## As2 Eu2 O7 (space group C2/m)
r²SCAN+U, with Eu²⁺ and U = 5 eV results
position of the lowest empty 4f level by r2SCAN+U: 13.5 eV
position of the highest filled 4f level by r2SCAN+U: 3.0 eV

## Sc-Mn-Ga compound ScMn6Ga6 (space group Amm2)
DFT-r2SCAN results
formation energy: -0.26 eV/atom

## Ge1 Te1 Zr1 (space group P4/nmm)
DFT-PBE results
density: 7.32 g/cm³
energy above competing phases: -41 meV/atom
cohesive energy: 4.91 eV/atom
states at Fermi level: 0.21 per eV per atom
experimental value: density 7.51 g/cm³ (tetragonal, directly measured, not X-ray)

## ilmenite-type MgGeO3 (space group R-3)
DFT-HSE06 results
volume: 9.7 Å³/atom
experimental value: volume 9.67 Å³/atom (diffraction)

## F2 O4 Pb1 Th2 (space group P-3m1)
DD-r²SCANH with spin-orbit coupling results
calculated band gap: 6.05 eV

## As1 Ra1 Sb1 Zn1 (space group P4/nmm)
DFT-r2SCAN results
formation energy: -0.76 eV/atom

## Ba2 H6 O6 Pb1 (space group R-3)
DFT-HSE06 results
calculated band gap: 3.98 eV

## Br2 Ca3 Fe2 O5 (space group I4mm)
r²SCAN+rVV10 results
volume: 16.5 Å³/atom

## Na2ZrF6 (space group Fddd)
DFT-HSE06 results
calculated least direct gap: 9.07 eV

## Na-Tl-Bi compound NaTlBi2 (space group P4/mmm)
r²SCAN+rVV10 results
volume: 29.4 Å³/atom

## gold gallium selenide (AuGaSe2) (space group Ibam), orbitals: Au Ga Se
r²SCAN+rVV10 results
calculated excess of a free layer's least direct gap over its band gap: 0.00 eV
depth of a free layer's highest filled level below the vacuum's: 5.32 eV
step in the vacuum level across a free layer: 0.00 eV
calculated excess of a free layer's band gap over the crystal's: 1.08 eV
net moment of a free layer: 0 μB per nm²

## strontium osmium oxide (SrOs2O6) (space group R32)
DFT-r2SCAN results
density: 8.25 g/cm³
cohesive energy: 5.50 eV/atom

## thallium mercury telluride (Tl2Hg3Te4) (space group C2/c)
r²SCAN+rVV10 results
density: 8.72 g/cm³
energy above competing phases: -19 meV/atom
cohesive energy: 2.12 eV/atom

## Ni-Pb-Bi compound Ni3Pb2Bi2 (space group R-3m)
DFT-r2SCAN results
density: 10.36 g/cm³
energy above competing phases: 173 meV/atom
cohesive energy: 3.28 eV/atom
states at Fermi level: 0.57 per eV per atom

## rubidium vanadium oxide (Rb2VO3) (space group Cmcm)
r²SCAN+U results
density: 4.39 g/cm³
energy above competing phases: 20 meV/atom

## Rb2Nb2O5S (space group P4mm)
DFT-HSE06 results
calculated band gap: 2.41 eV